Simulation summary

ZnSnO₃ (zinc metastannate) in C2/m, no. 12, +1% axial strain in the [010] direction by PET-OMat-S (machine-learned potential) → volume 12.8 Å³ per atom
ordered Zr₀.₂₅Ti₀.₇₅Si in Pmmm, no. 47 by PET-MAD-S 1.6 (machine-learned potential) → volume 15.4 Å³ per atom
2H-tungsten ditelluride by LDA → volume 24.1 Å³ per atom
ScGaLa₂O₆ in P4/mmm, no. 123 by LDA → volume 12.0 Å³ per atom
In3GaTe2Se2 in F222, -1% uniaxial strain along [001] by WC → volume 28.3 Å³ per atom
hcp scandium in P6₃/mmc, no. 194 by PBE → volume 24.6 Å³ per atom [experimental value: volume = 24.81 Å³/atom (diffraction)]
β-copper mercury iodide, (100) biaxial strain, ε = -1.2% by PBEsol → volume 31.4 Å³ per atom [experimental value: unstrained Cu2HgI4 (I-42m): volume = 32.45 Å³/atom (diffraction)]
PdPt₃GeSi₃ in Pm, no. 6 by PBE → volume 15.7 Å³ per atom
CuMgO₂ in P3m1, no. 156 by LDA (remark: doubtful) → volume 11.2 Å³ per atom
WHfO₄ in P4/mmm, no. 123 by PBE → volume 10.5 Å³ per atom
NiPtGe in P6₃/mmc, no. 194 by PBEsol → volume 13.5 Å³ per atom
Bi₂SnSb₂Te₇ in P3m1, no. 156 by rev-vdW-DF2 → volume 33.4 Å³ per atom